According to GGA-PBEsol, an O-on-F substitution in monoclinic CrF₂ (P2₁/c) (6.25% O-doped, under -1.2% (100) epitaxial strain) has a lattice parameter a of 3.451 angstrom, a b-axis lattice constant of 4.615 angstrom, a cell length c of 5.445 angstrom, a mean dopant–neighbour distance over the 2 closest atoms of 1.932 angstrom and a relative change in mean atomic volume of -4.264 %.

At the GGA-PBE level, wurtzite CuCl (P63mc) shows a cell volume per atom of 20 Å³/atom. As measured, it has a volume of 21.25 Å³/atom (diffraction).

At the HSE level, a sheet of Sn3GeO4 shows a calculated E_gap of 3.2 eV.

According to LAK, a S-on-N substitution in H₄NF phase I (on 1 of 6 sublattice sites) (remark: doubtful: it includes the strain energy of another functional's geometry) has a substitution energy of 5.0 eV.

At the HSE level, the (001) surface of rutile TiO2 (P42/mnm) (8.8 Å film) shows a calculated Eg^dir of 4.101 eV. Experiment gives bulk TiO2 (rutile, P42/mnm) a smallest direct gap of 3.2 eV.

At the PET-OMAD-S (machine-learned potential) level, an As-on-Si substitution (site 2 of 2) in trigonal ordered Sn₀.₁₂₅Ge₀.₆₂₅Si₀.₂₅ (P3m1) (on 1 of 8 sublattice sites) shows a substitution energy of 0.3 eV.

At the HSE06@PBE level, wurtzite MgTe (with -0.5% equibiaxial strain applied parallel to (0001)) shows a calculated largest Eg near the Fermi energy of 3.203 eV and a calculated energy gap between occupied and unoccupied states of 3.203 eV. Experimentally, unstrained MgTe (β, wurtzite, P63mc) has a band gap of 3.49 eV (direct).

At the DFT-LDA level, a sheet of MoSeTe (P63mc) (1 layer) (remark: doubtful) shows an IP of 5.1 eV.

According to GGA-PBEsol, the (010) facet of orthorhombic VGeO₄ (Cmmm) (12.9 Å thick film) has a WF of 5.3 eV.

According to PBE+rVV10L, Ta2Ti2P3N (I4/mmm) has a calculated E_gap of 0.0 eV.

At the GGA-PBE level, a neutral missing Si atom (site 2 of 2) in trigonal SnSi₂Ge₃ (P3m1) (supercell size: 24 atoms, reference: pure elements) shows a ΔEf of 2.0 eV.

At the PET-OMat-S (machine-learned potential) level, a neutral interstitial H atom in B3 BeSe (54-atom simulation cell, Se-rich chemical potentials) shows a ΔEf of 2.2 eV.

According to DFT-LDA, the (001) surface of B20 PtAl (P213) (9.8 Å film) has a WF of 4.8 eV.

According to PBE+D3(BJ), an In-on-Ta substitution in trigonal ordered Ta₀.₅Nb₀.₅S₀.₅Se₁.₅ (P3m1) (on 1 of 4 sublattice sites) has a lattice parameter a of 3.429 angstrom, a cell length c of 12.17 angstrom, a mean dopant–neighbour distance over the 6 closest atoms of 2.727 angstrom and a relative change in mean atomic volume of 2.709 %.

At the r2SCAN+SOC level, a Pb-on-Cu substitution in hexagonal AlCu (P-6m2) (on 1 of 18 sublattice sites) (remark: doubtful: it includes the strain energy of another functional's geometry) shows a substitution energy of 3.3 eV.

At the r²SCAN level, neutral S on the Se site (site 2 of 2) in orthorhombic ordered CdS₀.₂Se₀.₈ (Imm2) (cell size N_atoms = 30) shows a mean radial displacement of the defect's first coordination shell (positive outward) of -0.086 angstrom and a maximum change in position of a host atom of 0.090 angstrom.